First-principles data

Calculations on TiNb2N3 in Immm (+2% uniaxial strain along [001]) with DFT-PBE yield a calculated E_gap of 0.00 eV.
Calculations on wurtzite zinc monoselenide with PBE0@PBE yield a calculated E_gap of 3.12 eV. Measurements on ZnSe (P63mc) find a band gap of 2.83 eV (wurtzite).
With revPBE+D3(BJ), we obtain for orthorhombic MgSiN2 in Pna21 a calculated E_gap of 4.10 eV. Experiment gives MgSiN2 (Pna21) a band gap of 5.6 eV (X-ray emission and absorption).
Calculations on aluminum orthoniobate in P21/c (at 6 GPa) with DFT (r2SCAN) yield a calculated E_gap of 2.00 eV.
Calculations on ZnSnO3 in C2/m (+4.5% uniaxial strain along [001]) with HSE06@PBE yield a calculated E_gap of 2.42 eV. Experiment gives unstrained ZnSnO3 (R-3) an optical gap of 3.7 eV (at an unstated temperature, by optical absorption).
Calculations on La3YO6 in R-3 (-3% biaxial strain in the (0001) plane) with HSE06@PBE yield a calculated E_gap of 5.48 eV.
Calculations on Al4B3P7 in Cm (+0.5% biaxial strain in the (001) plane) with HSE06@PBE yield a calculated E_gap of 1.61 eV.
Calculations on Sn2Zn3SeTe4 in Cm with DFT (LDA) yield a calculated E_gap of 0.25 eV.